Simulation summary

According to r²SCAN+rVV10, rhombohedral SrAsH (R3m) has a mean atomic volume of 22.1 Å³ per atom.

According to PBEsol, trigonal NbNi2Cu3Al2 (P3m1) has a mean atomic volume of 13.2 Å³ per atom.

According to HSE06, tetragonal dicobalt phosphide (I4/mmm) has a mean atomic volume of 10.9 Å³ per atom. As measured, Co2P (Pnma) has a volume of 10.92 Å³/atom (diffraction).

According to PBEsol, monoclinic Ni2BC (Cc) has a mean atomic volume of 7.9 Å³ per atom.

At the r²SCAN level, orthorhombic Hf3Nb3N4O6 (Amm2) shows a mean atomic volume of 13.4 Å³ per atom.

According to PET-MAD-S 1.6 (machine-learned potential), tetragonal SrAg6As2 (P4/mmm) has a mean atomic volume of 20.0 Å³ per atom.

At the r²SCAN level, trigonal SrCoPdO6 (P-31m) shows a mean atomic volume of 13.1 Å³ per atom.

According to HSE06, trigonal Ag3In2 (P-3m1) has a mean atomic volume of 21.4 Å³ per atom.

According to r²SCAN, orthorhombic NbIrCo2 (Amm2) (uniaxially strained by -1% along [010]) has a mean atomic volume of 12.9 Å³ per atom.

According to SevenNet-l3i5 (machine-learned potential), RuCo2Ni2Si10 (R3m) (+2.4% uniaxial strain along [0001]) has a mean atomic volume of 13.4 Å³ per atom.

At the PET-OMAD-S (machine-learned potential) level, Pd5AuAgIn5 (Cm) shows a mean atomic volume of 20.0 Å³ per atom.

According to HSEsol, orthorhombic SnPtO4 (Cmmm) has a mean atomic volume of 11.1 Å³ per atom.

According to r²SCAN, tetragonal Mo2WAl (P4/mmm) has a mean atomic volume of 15.5 Å³ per atom.

At the MACE-MPA-0 (machine-learned potential) level, trigonal RbIrAsO6 (P312) shows a mean atomic volume of 16.2 Å³ per atom.

At the r²SCAN level, tetragonal ordered Sr0.5Ca0.5NiO2 (I4/mmm) shows a mean atomic volume of 12.2 Å³ per atom.

According to r²SCAN+rVV10, orthorhombic lead tetroxide (Pbam) (-1% isotropic strain within the (001) plane) has a mean atomic volume of 16.2 Å³ per atom. Measurements on unstrained Pb3O4 (P42/mbc) find a volume of 18.20 Å³/atom (293 K, diffraction).

At the MS0 level, tetragonal Na2HCl (P4/mmm) shows a mean atomic volume of 19.2 Å³ per atom.

According to PBEsol, triclinic ScSeS (P-1) has a mean atomic volume of 20.1 Å³ per atom.

According to r²SCAN, Fe-langasite Sr3Fe3Si2SbO14 (↑↑ spin arrangement) (remark: doubtful: the cell isn't fully relaxed) has a mean atomic volume of 13.5 Å³ per atom.

At the rev-vdW-DF2 level, Li4UO5 (I4/m) (+2.25% biaxial strain in the (001) plane) shows a mean atomic volume of 10.3 Å³ per atom.

At the r²SCAN+D3(BJ) level, rhombohedral ordered In0.25Ga0.75Se (R3m) shows a mean atomic volume of 25.8 Å³ per atom.

According to r²SCAN, spinel nickel orthogermanate (uniaxially strained by +3% along [110]) has a mean atomic volume of 10.1 Å³ per atom.

At the PBEsol level, hexagonal CaCuBi (P63/mmc) shows a mean atomic volume of 24.0 Å³ per atom.

According to LDA+SOC, COTe (R3m) has a mean atomic volume of 23.4 Å³ per atom.

At the r²SCAN level, Mg2Sc6O (Fm-3m) shows a mean atomic volume of 20.9 Å³ per atom.

At the rigid-ion Morse (force field) level, thortveitite (scandium pyrosilicate) (C2/m) (2.5 GPa) shows a mean atomic volume of 11.5 Å³ per atom. Measurements on Sc2Si2O7 (C2/m) at ambient pressure find a volume of 11.47 Å³/atom (diffraction).

At the rigid-ion Morse (force field) level, tetragonal Ba2Sc2O5 (P4/mmm) (20 GPa) shows a mean atomic volume of 13.9 Å³ per atom.

At the PBEsol level, calcite-type aluminium orthoborate (R-3c) shows a mean atomic volume of 7.9 Å³ per atom. Experimentally, it has a volume of 7.91 Å³/atom (diffraction).

At the optPBE-vdW level, tetragonal Ta7Mo (P4/mmm) shows a mean atomic volume of 18.0 Å³ per atom.

At the EAM (force field) level, Pd3Pt2Ni3 (R3m) (at 12 GPa) shows a mean atomic volume of 12.7 Å³ per atom.

According to SevenNet-l3i5+D3(BJ) (machine-learned potential), trigonal Ba3Mg2Cu2Bi4 (P-3m1) (-1% isotropic strain within the (0001) plane) has a mean atomic volume of 31.3 Å³ per atom.

At the PBEsol level, hexagonal ordered V2In0.5Al0.5C (P-6m2) shows a mean atomic volume of 12.4 Å³ per atom.